Computed values

Q: What does MACE-MPA-0 (machine-learned potential) give for MnTiO3 in R3c?
A: The volume is 11.5 Å³ per atom.
Experimentally, MnTiO3 (R-3) has a volume of 10.89 Å³/atom (diffraction).

Q: What does GGA-PBEsol give for Nb₂BO in R3̄m?
A: The volume is 11.7 Å³ per atom.

Q: What does GGA-PBE give for NbRu₂Al intermetallic in P4/mmm?
A: The volume is 14.8 Å³ per atom.
In the lab, NbRu2Al (Fm-3m) shows a volume of 14.43 Å³/atom (diffraction).

Task: estimate the PBE+D3(BJ) result for InGaSSe in P-6m2 (-2% uniaxial strain along [1-100]).
Answer: volume 25.0 Å³ per atom

Q: What does PW91 give for GaP (gallium phosphide) in P6̄m2?
A: The volume is 18.1 Å³ per atom.
In the lab, GaP (F-43m) shows a volume of 20.24 Å³/atom (diffraction).

Task: estimate the optB88-vdW result for CsKHCl in P4mm (-1.2% uniaxial strain along [001]).
Answer: volume 32.8 Å³ per atom

Task: estimate the GGA-PBE result for SiO₂ in P6₅22 (-0.75% uniaxial strain along [0001]).
Answer: volume 18.4 Å³ per atom
Experimentally, unstrained SiO2 (P3121) has a volume of 12.62 Å³/atom (diffraction).

Q: What does GGA-PBEsol give for B3 HfN?
A: The volume is 14.4 Å³ per atom.
In experiments on HfN (Fm-3m), the volume is 11.53 Å³/atom (diffraction).

Task: estimate the r²SCAN result for Ag₃Sn₄ intermetallic in Amm2.
Answer: volume 23.0 Å³ per atom

Task: estimate the GGA-PBEsol result for Sn₂S₃Te in R3̄m (-2% uniaxial strain along [11-20]).
Answer: volume 25.3 Å³ per atom

Q: What does PET-OMAD-S (machine-learned potential) give for MgScGaSnN4 in Pm (+2.4% biaxial strain in the (100) plane)?
A: The volume is 13.6 Å³ per atom.

Q: What does MACE-MPA-0 (machine-learned potential) give for CrAl₂B₂ (chromium aluminum boride) in Imm2 (remark: doubtful: it relaxed to a cell whose proportions differ from the given one's by over 8%)?
A: The volume is 11.3 Å³ per atom.

Q: What does GGA-PBEsol give for Fe3Li in Pm-3m?
A: The volume is 10.6 Å³ per atom.

Q: What does MACE-MPA-0+D3(BJ) (machine-learned potential) give for In5GaAs2P4 in P1 (-1% uniaxial strain along [010])?
A: The volume is 25.6 Å³ per atom.

Task: estimate the SevenNet-l3i5 (machine-learned potential) result for tetragonal BaTiO3 in P4mm (+0.8% uniaxial strain along [001]).
Answer: volume 13.5 Å³ per atom
When unstrained BaTiO3 (P4mm) is measured, the volume is 12.81 Å³/atom (298 K, diffraction).

Q: What does TPSS give for Pb2SSe in P4/mmm?
A: The volume is 28.1 Å³ per atom.